Compound; Space group; System; Theory; Remark; Volume [Å³/atom]; measured
Mg1 S1 Sc3; Cmmm, #65; -; DFT (PBEsol); -; 22.3; -
Co3 Ni1 Pt2; C2/m, #12; -; DFT (PBEsol); -; 12.2; -
TaIr2; Fd-3m; -; DFT (r2SCAN); -; 15.8; -
tetradymite-type Bi2Te2Se; R-3m; +1.5% uniaxial strain along [11-20]; rVV10; -; 34.2; -
F4 O2 Rb2 Te1; I4/m, #87; -2.25% uniaxial strain along [100]; hybrid DFT (HSE06); doubtful: two programs disagree under PBEsol; 19.9; -
Cu2HgSnSe2S2; Fmm2; -0.8% biaxial strain in the (001) plane; DFT (PBEsol); -; 22.4; -
Mo2 Pt1 Rh1; Cmmm, #65; -; DFT (PBEsol); -; 14.6; -
Al5 C3 N1; P63mc, #186; -; DFT-LDA; -; 11.1; volume = 11.22 Å³/atom (diffraction)
Br6 Na2 U1; Fm-3m, #225; -; hybrid DFT (HSE06); -; 35.8; Br6 Na2 U1 (P-3m1): volume = 33.07 Å³/atom (diffraction)
Hf3 Si4 Ta3; Amm2, #38; -2% uniaxial strain along [100]; PET-OMAD-S (machine-learned potential); -; 16.3; -
Fe6In2SnPb3; Imm2; at 6 GPa; r²SCAN+rVV10; not the ground state; 17.9; -
Hf1 Pd4 Ti1; P4/mmm, #123; -; DFT (PBEsol); -; 15.7; -